Simulation summary

crystal, symmetry, system, functional, V/N [A^3/atom], experimental value
SrNiOTe, Cmcm, -, PBE, 23, -
Al5In3P2As2Sb4, Cm, -0.8% biaxial strain in the (010) plane, PBEsol, 27, -
CdZn3S3Se, Pm, +1.5% biaxial strain in the (001) plane, Stillinger-Weber (force field), 22, -
Ga4As3Sb, R3m, -1.6% biaxial strain in the (0001) plane, PBEsol, 24, -
Co3PdSi4, R3, -1% biaxial strain in the (10-10) plane, PET-OMat-S (machine-learned potential), 12, -
greenockite (cadmium(II) sulfide), -, -, r2SCAN, 25, volume = 25.12 Å³/atom (diffraction)
TmYAg2, Fm-3m, -0.75% (111) biaxial strain, PBE, 24, -
PdPtNi2Si4, Pm, -, PBEsol, 13, -
AuInAsCl, R3m, -, PBEsol, 28, -
hafnium zirconate, Pc, +1% (010) biaxial strain, vdW-DF2, 13, -
Co3Al, Pmmn, -, LDA, 11, -
CoNiTe2, P-3m1, +2% uniaxial strain along [0001], PBE, 18, -
GaScO3, R3c, -, LDA, 10, -
Pb5S4Se, C2/m, -, SevenNet-l3i5 (machine-learned potential), 28, -
In2BSb3, P-3m1, -, r2SCAN, 24, -
YGa2AlN4, Pm, -, MACE-MPA-0 (machine-learned potential), 13, -